compound, space group, method, total magnetic moment per atom [μB per atom], measured
Zr₂Fe₂Co₂GaAl, P4̄m2, DFT (r2SCAN), 0.00, -
Cs2MnAuCl6, I4/mmm, r2SCAN+U+rVV10, 0.40, -
Mn₅Ge₃, P6₃/mcm, DFT (r2SCAN), 1.92, "saturation moment per atom 1.56 μB (hexagonal Mn5Si3 (D8_8) type, earlier measurement)"
LaCo₂In, Pmma, DFT (r2SCAN), 0.00, -
Zr₂NiZn₃, P6₃/mmc, DFT (r2SCAN), 0.33, -
GdRu₂Si₂, I4/mmm, DFT (r2SCAN), 1.44, "saturation moment per atom 1.4 μB (ThCr2Si2-type tetragonal, forced ferromagnetic, single crystal, 5 K, magnetization)"
Ti₃Nb₃Al₂, Pmmm, DFT (r2SCAN), 0.01, -
C32H28Cu2N4O12, P-1, r2SCAN+rVV10, 0.01, -
V3O5F, C2/m, r2SCAN+U, 0.44, -
LiV₄OF₁₁, P1, r2SCAN+U, 0.47, -
CrMn₂B₄, Immm, DFT (r2SCAN), 0.50, -
Eu₂RhTiO₆, C2/m, DFT (r2SCAN), 1.30, -